{"formula": "C11b Ti2Pd", "xc": "MS-B86bl", "V/N [A^3/atom]": 16, "experimental value": "volume 16.00 Å³/atom (diffraction)"}
{"formula": "orthorhombic CdMgSTe", "sg": "Pmm2", "case": "-1.5% (100) biaxial strain", "xc": "PET-OMAD-S+D3(BJ) (machine-learned potential)", "V/N [A^3/atom]": 27}
{"formula": "Ba2CdB2O6", "sg": "C2/m", "xc": "r²SCAN+D3(BJ)-ATM", "V/N [A^3/atom]": 14}
{"formula": "Ba2Ga3Si", "sg": "P-6m2", "xc": "r²SCAN+SOC", "V/N [A^3/atom]": 28}
{"formula": "MoPt3", "sg": "Pmmn", "case": "+1.6% biaxial strain in the (100) plane", "xc": "r²SCAN+SOC", "V/N [A^3/atom]": 15}
{"formula": "MgYPt4", "sg": "F-43m", "xc": "DFT-HSE06", "V/N [A^3/atom]": 18}
{"formula": "tetragonal HfZrGe2O8", "sg": "I-4m2", "xc": "DFT-PBEsol", "V/N [A^3/atom]": 12}
{"formula": "high-temperature tetragonal NbPO5", "case": "+0.8% (100) biaxial strain", "xc": "SevenNet-0+D3(BJ) (machine-learned potential)", "V/N [A^3/atom]": 13, "experimental value": "unstrained NbPO5 (P4/n): volume 11.97 Å³/atom (298 K, diffraction)"}
{"formula": "HfRuTiSi2", "sg": "I-4m2", "xc": "DFT-PBEsol", "V/N [A^3/atom]": 16}
{"formula": "tetragonal ZrHf2W intermetallic", "sg": "P4/mmm", "xc": "DFT-PBEsol", "V/N [A^3/atom]": 20}
{"formula": "L12 NbCo3", "xc": "DFT-r2SCAN", "V/N [A^3/atom]": 12}
{"formula": "monoclinic CdZnHg2Se3Te", "sg": "Cm", "xc": "r²SCANh", "V/N [A^3/atom]": 29}
{"formula": "tetragonal BaN2 (barium nitride)", "sg": "I4/mmm", "xc": "DFT-r2SCAN", "V/N [A^3/atom]": 18, "experimental value": "BaN2 (C2/c): volume 18.37 Å³/atom (295 K, diffraction)"}
{"formula": "cubic Ba4Zr3PbO12 (barium zirconium lead oxide)", "sg": "Im-3m", "case": "[111] axis strained uniaxially by -0.8%", "xc": "r²SCANh", "V/N [A^3/atom]": 15}
{"formula": "hexagonal GdCuO2 (gadolinium copper oxide)", "sg": "P63/mmc", "case": "under 1.5 GPa pressure", "xc": "rigid-ion Morse (force field)", "remark": "doubtful: it relaxed to a cell whose proportions differ from the given one's by over 8%", "V/N [A^3/atom]": 16}
{"formula": "orthorhombic Pt2PdB (platinum palladium boride)", "sg": "Imma", "xc": "DFT-PBEsol", "V/N [A^3/atom]": 13}